First-principles data

- TaVP2 [Imm2], (010) surface, 6.6 Å film: PBE work function 4.83 eV
- SiCO4, (010) surface slab, ~8 Å thick, indexed on the ordered crystal's axes, outermost O replaced by Te: MS2 EA 3.63 eV
- LiFeAs (1 0 0) [P4/nmm], thickness t = 7.5 Å: r²SCAN+rVV10 (remark: doubtful: it includes the strain energy of another functional's geometry) surface energy γ 1.69 J/m²
- Hf3ZrAl12 [Amm2]: r²SCAN mixing energy relative to ZrAl3 and HfAl3 in the I4/mmm structure 0.199 meV per atom
- Ag4In3Sn [Pmm2]: PET-OMat-S (machine-learned potential) ω_max(Γ) of the simulation cell 137.5 cm⁻¹
- GeSi2C2Sn [I-4m2]: r²SCAN+rVV10 D(E) averaged from about 0.4 eV below to about 0.4 eV above EF 0.107 states/eV per atom
- TaSiC2 (11-20) [R3m], thickness t = 6.4 Å: r²SCAN surface energy γ 1.93 J/m²
- CaSbAsO6 [P312], neutral Cu_i, 27 atoms per supercell, pure elements as reference: MACE-MPA-0 (machine-learned potential) E_form 2.29 eV
- Mg2SnGeO6 [R3], In substituting for Sn, 1 in 4: PBE M_tot per cell 0.999 Bohr magnetons, maximum atom-resolved spin moment 0.136 Bohr magnetons
- GaAlNP (11-20) [P3m1], thickness t = 7.0 Å: LDA computed min. direct gap 1.396 eV
- Mn2AlB2 MAB phase (1 0 0), thickness t = 8.6 Å: PBEsol work function 4.62 eV
- AuGaTe2 [R3m]: PBEsol D(E) averaged from about 0.2 eV below to about 0.2 eV above EF 0.266 states/eV per atom, average band velocity magnitude at EF 4.420 10⁵ m/s
- Sc2In4AlGaN8 [Amm2]: PET-OMat-S (machine-learned potential) ω_max(Γ) of the simulation cell 583.9 cm⁻¹
- C [Fd-3m], neutral F interstitial, 54-atom cell, from the pure elements: LDA (remark: doubtful: it includes the strain energy of another functional's geometry) E_form 11.46 eV
- Ba2ZrTiO6 [Fm-3m]: PBE0 computed band gap 4.62 eV [experiment: Ba2ZrTiO6 (alloy, Pm-3m): band gap 3.3 eV (diffuse reflectance)]
- hexagonal FeTe [P63/mmc]: PBE net magnetization 0.95 μ_B/atom